First-principles data

Within HSE12s, AgAuIn4 (P-3m1) (2 + 2 superlattice) is found to have a V/N of 23.0 Å³/atom.
Within PBEsol, Bi2VSbO8 (P2/c) (2 + 2 superlattice) is found to have a V/N of 13.1 Å³/atom.
Within PBEsol+DMFT, La2ZrTiSiGe (P2221) (1 + 1 superlattice) is found to have a maximum long-time d-shell magnetic moment in the paramagnetic phase of 0.418 μB, an instantaneous d-shell moment (maximum over sites) of 1.669 μB and a ratio of the quasiparticle effective mass to the band mass of 1.129.
PrSCl (P4/nmm) was studied in LDA+U+SOC, where its maximum site-projected spin moment equals 1.835 μB and its largest absolute orbital contribution to an atom's magnetic moment equals 2.026 μB.
Ba4Sb2Sn2AsP (Pm) (1 + 1 superlattice) was studied in r2SCAN, where its V/N equals 38.7 Å³/atom.
Within PET-MAD-S 1.6 (machine-learned potential), LiPd4In (F-43m) is found to have an E_f of -0.31 eV per atom.
CsScCdS3 (Cmcm) was studied in HSE06, where its optical transition energy (median) equals 6.666 eV.
Within vdW-DF-cx, SrIrO3 (Cmcm) (remark: doubtful: it includes the strain energy of another functional's geometry) is found to have an E_f of -1.94 eV per atom.
Within HSE06+D3(BJ), a sheet of Ni3GaTe2 (two layers, turned 180°, Te over Ga) is found to have a computed electronic band gap of 0.00 eV.
Within TM, Heusler FeCo2Ge (Fm-3m) (remark: doubtful: it includes the strain energy of another functional's geometry) is found to have an E_f of -0.30 eV per atom. In experiments on it, the formation enthalpy is -46 kJ/mol (give or take 0.022, at 298 K, by direct synthesis calorimetry).
Within PBEsol, cubic perovskite SrNbO3 (Pm-3m) is found to have a V/N of 13.0 Å³/atom. When SrNbO3 (Pnma) is measured, the volume is 13.07 Å³/atom (diffraction).
Sr3Ca3SeTeS4 (P1) (1 + 1 superlattice) was studied in HSE06, where its V/N equals 27.4 Å³/atom.
NdReGe (P4/nmm) was studied in PBEsol, where its V/N equals 20.1 Å³/atom.
Rh2BiSbS2 (P21) (4 + 4 superlattice) was studied in PBEsol, where its computed electronic band gap equals 0.60 eV.
Y2C3N6 (C2/m) was studied in r2SCAN, where its V/N equals 12.7 Å³/atom.
Within HSE06, SrLiIn2Sn (I4mm) is found to have a V/N of 26.8 Å³/atom.
Within PBEsol, ScSbIn2O6 (R3) (2 + 2 superlattice) is found to have an E_f of -1.96 eV per atom.
BaCoRhAsP (C222) (1 + 1 superlattice) was studied in PBEsol, where its V/N equals 19.2 Å³/atom.
HfZrTeSe (Pm) (1 + 1 superlattice) was studied in r2SCAN, where its N(E) within ~0.4 eV of EF equals 0.359 states/eV per atom.
Within PBEsol, ZrTaV4 (F-43m) (1 + 1 superlattice) is found to have an E_f of -0.01 eV per atom.
ZnCoPd6 (P-3m1) (2 + 2 superlattice) was studied in PBEsol, where its V/N equals 14.0 Å³/atom.
TiGeO4 (Cmmm) (1 + 1 superlattice) was studied in HSE06, where its optical transition energy (median) equals 9.109 eV.
Ti4CoCuAl4 (P4mm) (2 + 2 superlattice) was studied in GAM, where its V/N equals 14.8 Å³/atom.
Within MS2, ordered Hf0.5Ti0.5Ge2 (Amm2) is found to have a N(E) within ~0.4 eV of EF of 0.346 states/eV per atom.